Simulation summary

Task: estimate the DFT-LDA result for Mg4SSeTe2 (space group R3m, No. 160).
Answer: mean atomic volume 28.4 Å3/atom

Task: estimate the r2SCAN+SOC result for Ti3Ag (space group Pm-3n, No. 223) (-2% biaxial strain in the (001) plane).
Answer: calculated bandgap energy 0.00 eV

Task: estimate the r2SCAN+D3(BJ) result for N2SeS2O2 (space group C2/c, No. 15) (at 0.5 GPa).
Answer: unit-cell parameter a 16.10 Å, length of lattice vector b 4.404 Å, c 6.813 Å, crystal density 2.822 g/cm^3, average distance from each atom to its closest neighbor 1.536 Å and shortest Se nearest-neighbour distance 1.813 Å

Q: What does MGGAC give for MnS (space group I-4m2, No. 119)?
A: The magnetic moment per atom is 0.00 Bohr magnetons per atom.

Task: estimate the r²SCAN result for CaGaAlSe2S2 (space group P21, No. 4) (-0.8% biaxial strain in the (010) plane).
Answer: static dielectric constant κ 9.4

Task: estimate the HISS+SOC result for Cd4BeTe5 (space group R3m) (+2% uniaxial strain along [0001]).
Answer: calculated bandgap energy 1.61 eV

Q: What does HSE06+BSE give for ScLiO2 (space group R-3m, No. 166)?
A: The E_B of the lowest-lying direct exciton is 0.602 eV, the lowest optically allowed excitonic transition energy is 4.677 eV and the index of refraction n at a wavelength of 589 nm accounting for electron-hole attraction is 1.977.

Experiment gives unstrained ZrSiO4 (I41/amd) a volume of 10.90 Å³/atom (diffraction).
Task: estimate the r²SCAN result for ZrSiO4 (space group I41/amd, No. 141) (+1% biaxial strain in the (110) plane).
Answer: mean atomic volume 11.0 Å3/atom

Q: What does GGA-PBEsol give for Sr2Ca4TeSe5 (space group C2, No. 5)?
A: The longitudinal wave speed c_L in a polycrystal is 4.528 km s⁻¹, the aggregate shear-wave velocity V_S is 2.667 km s⁻¹ and the elastic Debye temperature θ_D is 290.6 K.

Q: What does rMS-RPBEl give for MgAs2 (space group I4122, No. 98)?
A: The hole effective mass m_h* harmonically averaged over directions is 0.333 m_0.

Q: What does r²SCAN give for Nb5Ag (space group Cmmm, No. 65) (+3% uniaxial strain along [100], other dimensions held)?
A: The DOS within ~0.2 eV of E_F is 0.932 states/eV per atom, the energy relative to the unstrained structure is 10.25 meV/atom and the uniaxial stress (tension positive) is 5.529 GPa.

Task: estimate the r²SCAN result for Hf4GaP (space group I422, No. 97).
Answer: crystal density 12.16 g/cm^3, average distance from each atom to its closest neighbor 2.729 Å, unit-cell parameter a 6.531 Å, c 5.216 Å and average distance from the Ga site to its 10 nearest neighbors 2.753 Å

Q: What does rVV10 give for Ti3Te5Se (space group R3)?
A: The mean atomic volume is 27.2 Å3/atom.

Task: estimate the GFN1-xTB (tight binding) result for SiGe4C (space group P3m1) (at 6 GPa).
Answer: DOS within ~0.2 eV of E_F 0.114 states/eV per atom

Q: What does r²SCAN give for wurtzite MgSe (space group P63mc) (+1% biaxial strain in the (0001) plane)?
A: The energy relative to the unstrained structure is 1.369 meV/atom and the mean in-plane stress (negative in compression) is 0.822 GPa.

Q: What does GGA-PBEsol give for Sc3In3AlN7 (space group R3m, No. 160)?
A: The static dielectric constant κ is 42.3.